Calculated properties

Formula & Symmetry & System & Theory & Remark & Result & expt. \\
\hline
Au1 Ba1 Mg2 Zn1 & I4mm & - & GGA-PBEsol & - & density of states within about 0.2 eV of the Fermi level 0.678 states/eV per atom & - \\
layered LiRhO$_{2}$(11-20) & - & 9.1 Å film & vdW-DF2 & - & work function 4.65 eV & - \\
Br3 Fr1 Mn1(10-10) & P6$_{3}$/mmc & 19.8 Å film & HSE12s & not the ground state & electron affinity 1.58 eV & - \\
Cd1 Rb2 Sn1 Te4 & I-42m & $\mathrm{V_{Cd}}^{0}$ center, 32-atom cell, from the pure elements & SG4 & doubtful: it includes the strain energy of another functional's geometry & formation energy 2.76 eV & - \\
F6 Mn1 Sr1(11-20) & R-3m & 7.1 Å film & r²SCAN & - & net magnetic moment 0.38 μB/atom & - \\
Ni1 Si3 Zr2 & Fmmm & $\mathrm{V_{Zr}}^{0}$ center (next to 2 Ni and 10 Si), 24-atom cell & r2SCAN+rVV10 & - & density of states within about 0.4 eV of the Fermi level 0.352 states/eV per atom & - \\
Be1 K4 P2(11-20) & R-3m & 13.8 Å film & HSE & - & calculated band gap 1.05 eV & - \\
Cu2 Ga1 Zr1(10-10) & P6$_{3}$/mmc & 10.8 Å film & r²SCAN & - & density of states within about 0.2 eV of the Fermi level 0.433 states/eV per atom & - \\
ScZrTiAl & P4/nmm & neutral Zr vacancy, 32-atom cell & DFT-LDA & - & density of states within about 0.4 eV of the Fermi level 1.168 states/eV per atom & - \\
V8Ru & I4/mmm & (101) surface, 5.6 Å film & HSE & doubtful: it includes the strain energy of another functional's geometry & surface energy 3.07 J/m2 & - \\
C1 Sc1 Se1 Y1 & P6$_{3}$mc & - & GGA-PBEsol & without LO-TO splitting & highest zone-center phonon frequency 543 cm-1 & - \\
LiAgAl2Se4 & I-42m & - & HISS & - & calculated widest gap near the Fermi level 3.007 eV; calculated gap between filled and empty levels 3.007 eV & - \\
SrAg2SiTe4 & I222 & Sb substituting for Si, 1 in 4 & vdW-DF3-opt2 & doubtful: it includes the strain energy of another functional's geometry & substitution energy 0.97 eV & - \\
Al1 Rh1 Ru1 Si1 & F-43m & $\mathrm{Al_{Si}}^{0}$ center, 32-atom cell, from the pure elements & PET-OMat-S (machine-learned potential) & - & formation energy -0.99 eV & - \\
Ag3 Cu4 Pt1 & Pmm2 & $\mathrm{Pd_{Cu}}$ center (site 1 of 4), 25% Pd & optB88-vdW & - & density of states within about 0.4 eV of the Fermi level 0.362 states/eV per atom & - \\
Mg3 Pd2 Pt1 Y3 & P31m & $\mathrm{Mg_{Pd}}^{0}$ center, 54-atom cell & r²SCAN & - & mean outward shift of the defect site's first shell of neighbours 0.123 Å; largest shift of a host atom 0.148 Å & - \\
Nb3 S10 V1 & Pm & - & r2SCAN+D3(BJ)+SOC & - & volume 27.0 Å³/atom & - \\
Sr3MgN & R-3m & P substituting for N, 1 in 7 & GGA-PBEsol & - & density of states within about 0.4 eV of the Fermi level 0.798 states/eV per atom & - \\
Cr2 N5 Ti1 Zr2 & R3m & - & GGA-PBEsol & not the ground state & lattice constant a 3.096 Å; lattice constant c 35.74 Å & - \\
KLi2AcBi2 & P-3m1 & (11-20) surface, 9.8 Å film & HSE & - & surface energy 0.56 J/m2 & - \\
Ti2Pt3 & Cmcm & (010) surface, 9.5 Å film & rev-vdW-DF2 & - & work function 4.70 eV & - \\
TiW2NbO8 & Cmmm & (010) surface, 10.3 Å film & HISS+SOC & - & density of states within about 0.2 eV of the Fermi level 0.277 states/eV per atom & - \\
zinc telluride & P-3m1 & $\mathrm{H_{i}}^{0}$ center, 36-atom cell, Zn-rich & rVV10 & doubtful & formation energy 1.30 eV & - \\
nickel monosilicide & Pmmn & - & r²SCAN & - & bulk modulus 185 GPa & bulk modulus 162 GPa (powder, 300 K, diamond anvil cell XRD to 44 GPa) \\
Ag4 Al1 Cu3 & P3m1 & $\mathrm{Cd_{Al}}$ center, 1 in 4 & r²SCAN & - & lattice constant a 2.821 Å; lattice constant c 17.66 Å; mean distance from the doped site to its 12 nearest neighbours 2.851 Å; change in volume per atom 1.149 % & - \\
Co8 Mo1 Nb1 W2 & P3m1 & - & rev-vdW-DF2 & - & density of states within about 0.4 eV of the Fermi level 1.517 states/eV per atom & - \\
rock-salt cerium monoxide & - & $\mathrm{H_{i}}^{0}$ center, 32-atom cell, Ce-rich & HSE & doubtful: it includes the strain energy of another functional's geometry & formation energy 0.46 eV & - \\
Ti1 V1 Zn4(110) & P4/mmm & 7.7 Å film & GGA-PBEsol & - & net magnetic moment 0.14 μB/atom & - \\
Co1 Mn1 S3(100) & P2$_{1}$/m & 11.3 Å film & GGA-PBEsol & - & work function 5.47 eV & - \\
As4 In2 Mg1 Sn1 & I-42m & $\mathrm{Zn_{Mg}}$ center, 1 in 4 & r²SCAN & - & lattice constant a 6.074 Å; lattice constant c 12.04 Å; mean distance from the doped site to its 4 nearest neighbours 2.506 Å; change in volume per atom -1.062 % & - \\
C1 Cu1 K1 Si1 & P4mm & - & HSE & - & density 2.029 g/cm³; mean distance to the nearest neighbour 2.088 Å; mean distance from C to its nearest neighbour 1.655 Å; mean distance from Si to its nearest neighbour 1.655 Å & - \\
Bi1 I1 Sr2 & - & (11-20) film, about 10 Å thick (on the ordered crystal's own axes), with Sb for the outermost Bi & TM & - & ionization energy 3.67 eV & - \\